At the DFT (r2SCAN) level, the molybdenum iridium boride Mo₂Ir₃B₄ (Cmmm) (NM calculation) shows a compression modulus of 317 GPa.
At the DFT (r2SCAN) level, the strontium nickel aluminum oxide SrNi₂AlO₆ (C2/m) (remark: the magnetic order is undecided) shows a maximum on-site magnetic moment of 0.48 Bohr magnetons, a μ_0M_s of 0.10 T, a modulus of the electron spin polarization P(EF) of 100 % and an energy of the lowest non-ferromagnetic order relative to the ferromagnetic state of 1.2 meV per magnetic atom.
According to r2SCAN+U, the vanadium molybdenum fluoride VMoF₆ (Fm3̄m) has a volume per atom of 15.9 Å^3/atom.
According to DFT (r2SCAN), TiWSi (P-62m) has a ΔHf of -0.49 eV per atom.
According to DFT (r2SCAN), Br1 Cl5 Eu3 (P3m1) has a theoretical density of 4.56 g/cm^3, an E_hull (compound itself excluded from the hull) of 26 meV/atom and a cohesive energy per atom of 4.26 eV per atom.
According to hybrid DFT (HSE06), the terbium silver telluride TbAgTe₂ (P4̄2₁m) (remark: 4f levels left out) has a calculated bandgap of 1.42 eV.
According to DFT (PBE), RbKIBr (Pmmn) has a calculated bandgap of 3.68 eV.
At the hybrid DFT (HSE06) level, the lutetium magnesium tantalum oxide LuMg₂TaO₆ (R3) shows a calculated Eg (direct) of 6.09 eV and an E_hull (compound itself excluded from the hull) of 50 meV/atom.
According to r2SCAN+D4, Bi7Sb (R3m) has a calculated bandgap of 0.00 eV.
At the DFT (r2SCAN) level, the scandium vanadium boride ScV₂B₆ (P6/mmm) shows a ΔHf of -0.82 eV per atom.
According to DFT (PBE), the titanium nickel germanide TiNiGe (Pnma) has a total magnetic moment per atom of 0.00 μB per atom.
According to r2SCAN+U, CdFeO3 (Pnma) has a theoretical density of 6.76 g/cm^3, an E_hull (compound itself excluded from the hull) of 76 meV/atom and a density of states at the Fermi energy of 0.13 per eV per atom.
According to DFT (r2SCAN), Hf3Zr2CoSn3 (P63/mcm) has a maximum on-site magnetic moment of 1.33 Bohr magnetons, a μ_0M_s of 0.04 T, a modulus of the electron spin polarization P(EF) of 4 % and an energy of the lowest non-ferromagnetic order relative to the ferromagnetic state of 21 meV per magnetic atom.
At the PBE with spin-orbit coupling, by independent particles and with the shift to HSE06's gap, at long wavelengths level, IrTe6Br3 (R-3c) (gap: HSE06, wavelength: 589, thickness: 500) shows an independent-particle refractive index with SOC in the long-wavelength limit of 3.44 and a Δn(ω→0) (IPA+SOC) of 0.361.
At the PBE with spin-orbit coupling in second variation level, the potassium technetium fluoride K₂TcF₆ (P3̄m1) shows a MCA constant K from DFT-PBE of 1.36 MJ/m³, an E_MCA per magnetic atom from DFT-PBE of 1.094 meV and a PBE orbital magnetic moment of the most magnetic atom of -0.064 Bohr magnetons.
According to hybrid DFT (HSE06), the rhenium aluminum silicide ReAlSi (Fdd2) has a calculated bandgap of 0.93 eV.
According to hybrid DFT (HSE06), Be2 I2 Se1 (I4̄m2) has a calculated bandgap of 3.47 eV.
According to DFT (r2SCAN), the potassium lanthanum neptunium oxide K₂LaNpO₆ (Fm3̄m) has a volume per atom of 16.9 Å^3/atom.
According to r2SCAN+D4, the hafnium rhodium bismuth antimonide Hf₃Rh₃BiSb₂ (P3m1) has a total magnetic moment per atom of 0.00 μB per atom.
According to Boltzmann equation in PET-MAD, on a structure that the potential relaxed and DFT didn't, Cl1 O1 Sc1 (Pmmn) (temperature: 300) has a wave-like tunneling fraction of κL at 300 K from the Boltzmann transport equation with a machine learning potential of 2 %, a relative weight of the four-phonon channel in the scattering of phonons that carry heat, from MLIP-based Boltzmann transport at 300 K of 17 %, a mean free path above which phonons carry half of the heat at 300 K (Boltzmann transport, machine-learned potential) of 18.7 nm, a phonon thermal conductivity along a at 300 K from the BTE with MLIP force constants of 10.26 W m⁻¹ K⁻¹, a κL along b at 300 K (BTE, MLIP) of 15.43 W m⁻¹ K⁻¹ and a c-axis phonon thermal conductivity κph at T = 300 K (Boltzmann transport equation, MLFF) of 0.49 W m⁻¹ K⁻¹.
At the DFT (r2SCAN) level, brezinaite (Cr3S4) (C2/m) shows a modulus of the electron spin polarization P(EF) of 99 %.
At the DFT (r2SCAN) level, C3 Cu1 Fe1 N3 (P1̄) shows a ΔHf of 0.39 eV per atom.
According to DFT (r2SCAN), the iron zinc carbide Fe₈ZnC (C2/m) has a total magnetic moment per atom of 1.98 μB per atom.
According to HSEsol, AgHg2InTe4 (I-42m) has a calculated bandgap of 0.44 eV.
Measurements on CoI2 (P-3m1) find a density of 5.68 g/cm³ (α). According to r2SCAN+U+rVV10, α-CoI₂ (P3̄m1) has a theoretical density of 5.53 g/cm^3 and an E_hull (compound itself excluded from the hull) of -204 meV/atom.
According to DFT (PBEsol), MnPt(CN)3 (C2/m) has a maximum on-site magnetic moment of 3.68 Bohr magnetons, a μ_0M_s of 0.00 T and an energy of the lowest non-ferromagnetic order relative to the ferromagnetic state of -96 meV per magnetic atom.
According to r2SCAN+U, Cs2NiO2(O2) (C2/c) has a maximum on-site magnetic moment of 0.78 Bohr magnetons and a μ_0M_s of 0.15 T.
According to G0W0 with spin-orbit coupling, Ba1 Be1 O6 Si2 (P1) has a calculated bandgap of 8.68 eV.
According to r2SCAN+rVV10, SrBiO2Cl (Cmcm) has a volume per atom of 19.6 Å^3/atom.
At the hybrid DFT (HSE06) level, HoO(OH) (P21/m) (remark: 4f levels left out) shows a calculated Eg (direct) of 5.90 eV.
In the lab, I6 Rb2 Te1 (P4/mnc) shows an optical gap of 1.43 eV (optical). At the hybrid DFT (HSE06) level, I6 Rb2 Te1 (Fm3̄m) shows a calculated bandgap of 1.70 eV.
At the DFT (r2SCAN) level, PtBi2 (P31m) shows a rigidity modulus of 17 GPa and an E-modulus of 45 GPa.